DD-PBE0 run on α-cristobalite GeO2 (P41212), +1.2% shear strain between [100] and [001] finished: calculated energy gap = 7.50 eV; vs experimental value: unstrained GeO2 (rutile, P42/mnm): band gap 4.68 eV (10 K, optical absorption)
SCAN+rVV10 run on Po3AsP (P2/c) finished: calculated energy gap = 0.00 eV